When BaMgSn₂O₆ (barium magnesium tin oxide) [P4/mmm] is calculated with DFT (PBEsol), the volume per atom is 13.3 Å³ per atom.
We ran PET-MAD-S 1.6 (machine-learned potential) on ordered Hf₀.₂₅Zr₀.₇₅N [C2/m] and found that its G_VRH is 131.0 GPa, its Young's modulus (Voigt–Reuss–Hill average) is 325.4 GPa, its Voigt-Reuss-Hill Poisson ratio ν_VRH is 0.242, its longitudinal wave speed c_L in a polycrystal is 6.627 km/s, its aggregate shear-wave velocity V_S is 3.865 km/s and its elastic-constant Debye temperature T_D is 557.0 K.
We ran rSCAN on ScSi₂TaO₈ [I4̄m2] (-0.75% biaxial strain in the (110) plane) and found that its harmonic mean of the directional hole effective masses is 2.297 mₑ.
We ran DFT-LDA on ordered Sn₀.₁₂₅Si₀.₈₇₅ [P2₁/m] (+1.6% uniaxial strain along [001]) and found that its maximum distance from Sn to its first-shell neighbors is 2.688 Å and its mean lateral strain ε_lat is -0.434 %.
When SrPbTiSnO6 [Pmmm] is calculated with DFT (PBEsol) (remark: doubtful), the electron band mass is 0.93 mₑ.
We ran r²SCAN+rVV10 on Y6AlGaC2 [Fm-3m] and found that its bulk modulus is 85 GPa.
When fluorite-type magnesium difluoride (-1% uniaxial strain along [110]) is calculated with rSCAN, the volume per atom is 9.7 Å³ per atom. In the lab, unstrained MgF2 (P42/mnm) shows a volume of 10.73 Å³/atom (diffraction).
When KNaH2 [P4/mmm] (+3% shear strain between [110] and [001]) is calculated with RPBE+D3, the computed energy gap is 2.72 eV.
When SnCuO₂ (tin copper oxide) [P4mm] is calculated with PBE+D3(BJ), the volume per atom is 15.3 Å³ per atom.
We ran optB88-vdW on GeSi3C3Sn [C2] (+4.5% biaxial strain in the (001) plane, other dimensions held) and found that its electron band mass is 0.23 mₑ.
When YSc3O6 [R3] (+0.8% uniaxial strain along [0001]) is calculated with DFT (PBEsol), the strain energy E_s is 0.303 meV atom⁻¹ and the uniaxial stress σ (positive in tension) is 1.253 GPa.
We ran DFT (PBE) on YP [Fm-3m] and found that its enthalpy of formation is -1.67 eV per atom. Measurements on YP (Fm-3m) find a formation enthalpy of -73.7 kcal/mol, or -1.6 eV/atom (NaCl type).
We ran DFT (PBE) on Ti₄B₃C [Pm] (+1.6% biaxial strain in the (001) plane) and found that its computed energy gap is 0.00 eV.
When MoOs₂Al intermetallic [Fm3̄m] is calculated with DFT (PBE) (remark: without LO-TO splitting), the highest Γ-point phonon frequency is 312 cm-1.
We ran MS2 on LiRuY₂ intermetallic [Fm3̄m] and found that its computed energy gap is 0.00 eV.
We ran PBE+D3(BJ) on KPb₂PCl₂ [P6̄m2] (at 6 GPa) and found that its volume per atom is 25.3 Å³ per atom.